monoclinic ordered In1.5Al0.5O3 in Cm
functional: DFT-PBE
effective mass of electrons: 0.19 mₑ

tetragonal strontium hafnium oxide in P4/mbm
functional: DFT-PBE
remark: doubtful: it includes the strain energy of another functional's geometry
E_f: -3.39 eV atom⁻¹
experimental value: SrHfO3 (monoclinic): formation enthalpy = -1783.6 kJ/mol (298 K)

CuBiSe2 in Pmmn
functional: vdW-DF-cx
density of electronic states g(E) within roughly 0.2 eV on either side of the Fermi level: 0.212 states/eV per atom

cubic double perovskite Ba2BiSbO6, biaxially strained by -1.2% in the (001) plane
functional: PBEsol+D3
strain-induced change in total energy: 4.427 meV atom⁻¹
mean in-plane normal stress in the tension-positive convention: -3.889 GPa

trigonal Rb2IrF6 in P-3m1
functional: DFT-PBE
net magnetization: 0.11 μ_B/atom

monoclinic PdPt3Ge2Si2 in Pm, biaxially strained by -1.2% in the (001) plane
functional: MACE-MPA-0 (machine-learned potential)
V/N: 15.7 A^3/atom

monoclinic Rb4V2O7 in C2/m
functional: PBE+U
net magnetization: 0.00 μ_B/atom

cubic perovskite strontium titanium trioxide
functional: DFT-PBEsol
effective mass of electrons: 0.54 mₑ
experimental value: electron mass = 1.8 mₑ (roughly, a density-of-states mass, at light doping, below 9 K, from the electronic specific heat, on Nb-doped single crystals)